Simulation summary

When Sn3Si5 in Cm is calculated with r²SCAN, the volume is 25 Å³/atom.
When PtNiRu₂ in P4/mmm, #123 is calculated with PET-OMat-S (machine-learned potential), the volume is 14 Å³/atom.
We ran r²SCAN+rVV10 on Sn₆SiS₂O₆ in R3m, #160 and found that its density is 4.819 g/cm³, its mean distance to the nearest neighbour is 2.000 Å, its lattice constant a is 7.300 Å, its lattice constant c is 20.17 Å, its mean distance from O to its nearest neighbour is 1.855 Å and its mean distance from S to its nearest neighbour is 2.339 Å.
We ran r²SCAN+D3(BJ) on niobium(IV) sulfide in R3m, #160 (same cell size and shape as NbSe₂) and found that its density of states within about 0.2 eV of the Fermi level is 1.069 states/eV per atom and its mean Fermi velocity is 1.764 10⁵ m/s.
When Sr3PBr3 in Pm-3m is calculated with GGA-PBEsol, the hole mass (harmonic mean over directions) is 0.370 m_e, the shear modulus (Hill average) is 21.13 GPa, the Young's modulus (Hill average) is 52.59 GPa, the elastic constant C11 is 84.84 GPa and the elastic constant C12 is 9.10 GPa.
When cubic spinel cadmium indium oxide (uniaxially strained by +1% along [001], zero transverse strain) is calculated with GGA-PBEsol, the energy relative to the unstrained cell is 0.776 meV/atom and the uniaxial stress, positive in tension is 1.786 GPa.
When Ag₃AuSe₂ in R3̄c, #167 is calculated with WC (remark: doubtful: it includes the strain energy of another functional's geometry), the energy of formation is 0.0 eV/atom. As measured, Ag3AuSe2 (I4132) has a formation enthalpy of -77 kJ/mol (at 298 K, by galvanic cell measurements).
We ran PET-OMat-S (machine-learned potential) on LiMg2NS in P4/mmm and found that its elastic constant C44 is 68.01 GPa, its Poisson's ratio (Hill average) is 0.210, its longitudinal speed of sound in a polycrystal is 8.774 km/s, its transverse speed of sound in a polycrystal is 5.315 km/s and its elastic Debye temperature is 732.5 K.
When Cd₃ZnO₄ in Cmmm, #65 is calculated with r²SCAN, the energy of formation is -1.3 eV/atom.
When Rb2TlCO3F in P21/m is calculated with LDA, the volume is 17 Å³/atom.
We ran optB86b-vdW on AcInF6 in R-3m (at 8 GPa) and found that its volume is 13 Å³/atom.
We ran LDA+SOC on La₂RhAu in R3m, #160 and found that its density of states within about 0.2 eV of the Fermi level is 0.545 states/eV per atom and its mean Fermi velocity is 3.234 10⁵ m/s.
We ran MACE-MPA-0 (machine-learned potential) on VIrCo in P6₃/mmc, #194 (+1.5% biaxial strain parallel to (0001), zero out-of-plane strain) and found that its energy relative to the unstrained cell is 9.949 meV/atom and its mean in-plane stress, positive in tension is 8.090 GPa.
We ran GGA-PBEsol on silver aluminium oxide in Pna2₁, #33 (-2.4% isotropic strain within the (001) plane) and found that its volume is 12 Å³/atom. Experiment gives unstrained AgAlO2 (Pna21) a volume of 12.73 Å³/atom (diffraction).
When GaAlN₂ in R3m, #160 (-1% isotropic strain within the (101̄0) plane) is calculated with r²SCAN, the lattice constant a is 3.142 Å, the lattice constant c is 30.43 Å, the density is 4.816 g/cm³, the mean distance to the nearest neighbour is 1.896 Å, the shortest distance from N to its first shell of neighbours is 1.871 Å and the longest distance from N to its first shell of neighbours is 1.945 Å.
We ran optB86b-vdW on ZrNbW in Imma, #74 and found that its theoretical band gap is 0.0 eV.
We ran LDA on Sc₂TeSe in P6̄m2, #187 (+3% [0001] uniaxial strain) and found that its volume is 21 Å³/atom.
When CdZn6S7 in R3m is calculated with MACE-MPA-0 (machine-learned potential), the lowest optical phonon at the zone centre (negative if imaginary) is 30.92 cm⁻¹.
When WRh₂ in Immm, #71 is calculated with LDA+SOC, the density of states within about 0.2 eV of the Fermi level is 0.958 states/eV per atom and the mean Fermi velocity is 3.933 10⁵ m/s.
When ZrIr₂Zn in P4/mmm, #123 is calculated with r²SCAN, the lowest optical phonon at the zone centre (negative if imaginary) is 121.4 cm⁻¹.
We ran GGA-PBEsol on SnCd6S3Te4 in Imm2 and found that its energy of formation is -0.4 eV/atom.
When Al₄N₃P in Pmm2, #25 is calculated with PET-MAD-S 1.6 (machine-learned potential), the elastic Debye temperature is 794.9 K.
When HgGa2Se4 in P-42m is calculated with HISS (remark: without LO-TO splitting), the top optical phonon is 277 cm-1.
We ran HSE12s+SOC on CuLi in Pm-3m (on the lattice of PdLi) (remark: without LO-TO splitting) and found that its top optical phonon is 357 cm-1.
We ran GFN1-xTB (tight binding) on Ag₂SeI₄ in I4/m, #87 and found that its hole mass (harmonic mean over directions) is 1.350 m_e, its shear modulus (Hill average) is 6.86 GPa, its Young's modulus (Hill average) is 17.41 GPa, its elastic constant C11 is 22.91 GPa and its elastic constant C12 is -0.41 GPa.
We ran HSE06 on Fe₇Pd in Im3̄m, #229 and found that its lowest optical phonon at the zone centre (negative if imaginary) is 46.37 cm⁻¹.
We ran GGA-PBEsol on InGa4As2Sb3 in Imm2 (remark: without LO-TO splitting) and found that its top optical phonon is 246 cm-1.
When BeGeN₂ in I4̄2d, #122 (+1.6% isotropic strain within the (100) plane) is calculated with r²SCAN, the lattice constant c is 8.574 Å, the density is 4.846 g/cm³, the mean distance to the nearest neighbour is 1.808 Å, the shortest distance from Be to its first shell of neighbours is 1.786 Å, the longest distance from Be to its first shell of neighbours is 1.790 Å and the strain normal to the (100) plane is -1.369 %.
When RbSe₃Br in R3m, #160 is calculated with MACE-MPA-0 (machine-learned potential), the volume is 35 Å³/atom.
When Si₂CGe in P4̄m2, #115 (uniaxially strained by -1.5% along [100], zero transverse strain) is calculated with GGA-PBEsol, the lowest optical phonon at the zone centre (negative if imaginary) is 68.67 cm⁻¹.
We ran MACE-MPA-0 (machine-learned potential) on Pt2Co5NiGe4 in Fmm2 and found that its energy of formation is -0.2 eV/atom.
We ran PET-MAD-S 1.6 (machine-learned potential) on TiMoCu in P4/nmm, #129 (-0.75% isotropic strain within the (100) plane) and found that its volume is 14 Å³/atom.